Calculated properties

## CuTaS3 (Amm2)
DFT-PBEsol results
average volume per atom: 17.2 Å³/atom
experiment: CuTaS3 (Pnma): volume 19.80 Å³/atom (diffraction)

## Zn2As2O7 (C2/m), +1.2% biaxial strain in the (010) plane
MACE-MPA-0 (machine-learned potential) results
average volume per atom: 12.7 Å³/atom
experiment: unstrained Zn2As2O7 (C2/c): volume 12.13 Å³/atom (240 K, diffraction)

## C11b NbSi2
DFT-PBE results
average volume per atom: 14.8 Å³/atom
experiment: NbSi2 (P6222): volume 14.60 Å³/atom (diffraction)

## CdPbO2 (P4mm), at 1 GPa
vdW-DF-C09 results
average volume per atom: 16.4 Å³/atom

## W3MoSe8 (Pmm2), +1.2% uniaxial strain along [010]
PBE+D3(BJ) results
average volume per atom: 20.0 Å³/atom

## CaMg9Co2 (P6/mmm)
DFT-PBE results
average volume per atom: 22.2 Å³/atom

## InN (F-43m)
MACE-MPA-0 (machine-learned potential) results
average volume per atom: 16.2 Å³/atom
experiment: InN (P63mc): volume 15.39 Å³/atom (diffraction)

## TaW3Se5Te3 (Pm), -1.5% uniaxial strain along [100]
PBE+D3(BJ) results
average volume per atom: 21.7 Å³/atom

## TlGaTeSe (Ima2)
MACE-MPA-0 (machine-learned potential) results
average volume per atom: 30.5 Å³/atom

## PdAu7 (Cmmm), -3% uniaxial strain along [100]
PET-OMAD-S (machine-learned potential) results
average volume per atom: 16.5 Å³/atom

## FeNiHf2O6 (R3), +3% biaxial strain in the (0001) plane
SevenNet-0 (machine-learned potential) results
average volume per atom: 12.2 Å³/atom

## TlCuZrN2 (P-4m2)
BLYP results
average volume per atom: 19.7 Å³/atom

## SnSiO4 (Cmmm)
PET-OMAD-S (machine-learned potential) results
average volume per atom: 9.9 Å³/atom

## scheelite-type BaWO4 (I41/a)
DFT-PBEsol results
average volume per atom: 16.6 Å³/atom

## CuCdGa4Bi4 (C222), at 4.5 GPa
DFT-PBEsol results
average volume per atom: 22.8 Å³/atom

## BiTaO4 (Cmmm)
PET-OMAD-S (machine-learned potential) results
average volume per atom: 14.1 Å³/atom
experiment: BiTaO4 (Pnna): volume 13.72 Å³/atom (diffraction)

## Ba2HfPbO6 (P4/mmm), +1.2% uniaxial strain along [001]
PET-OMAD-S+D3(BJ) (machine-learned potential) results
average volume per atom: 14.8 Å³/atom

## BaSnO2S (P4/mmm), at 8 GPa
DFT-PBEsol results
average volume per atom: 16.6 Å³/atom

## SnGeC14 (P-4m2), +1% biaxial strain in the (001) plane
RPBE+D3 results
average volume per atom: 7.8 Å³/atom

## L10 NiPt (P4/mmm), spins alternating (100) planes
RPBE results
remark: doubtful: the cell isn't fully relaxed
average volume per atom: 13.6 Å³/atom

## SnSi3O8 (Cmmm)
PET-OMat-S (machine-learned potential) results
average volume per atom: 9.1 Å³/atom

## Cd5HgZn2Se8 (P3m1), +1% uniaxial strain along [0001]
Stillinger-Weber (force field) results
average volume per atom: 26.5 Å³/atom

## rutile (TiO2), +0.75% biaxial strain in the (001) plane
GFN1-xTB (tight binding) results
average volume per atom: 9.4 Å³/atom
experiment: unstrained TiO2 (P42/mnm): volume 10.39 Å³/atom (diffraction)

## KAu3S2 (C2/m), -2.25% biaxial strain in the (001) plane
PET-MAD-S 1.6+D3(BJ) (machine-learned potential) results
remark: doubtful: it relaxed to a cell whose proportions differ from the given one's by over 8%
average volume per atom: 24.0 Å³/atom

## FeCoPd (Pmm2)
EAM (force field) results
average volume per atom: 12.7 Å³/atom

## LiAsBr4 (R-3m)
vdW-DF-C09 results
average volume per atom: 24.2 Å³/atom

## SnGe3 (P-3m1), +0.8% biaxial strain in the (0001) plane
PET-OMat-S (machine-learned potential) results
average volume per atom: 27.4 Å³/atom

## C15 TaCo2 (Fd-3m)
DFT-PBE results
average volume per atom: 12.6 Å³/atom
experiment: volume 12.59 Å³/atom (diffraction)

## HgZnS2 (Cm)
PET-OMAD-S (machine-learned potential) results
average volume per atom: 22.1 Å³/atom

## L12 Ni3Pt (Pm-3m), +1.5% biaxial strain in the (001) plane
MEAM (force field) results
average volume per atom: 12.1 Å³/atom

## LuTaO4 (P-4m2)
SevenNet-l3i5 (machine-learned potential) results
average volume per atom: 11.2 Å³/atom
experiment: LuTaO4 (P2/c): volume 11.92 Å³/atom (diffraction)

## Ga2SeS (P-6m2), -1.5% biaxial strain in the (0001) plane
PBE+D3(BJ) results
average volume per atom: 22.4 Å³/atom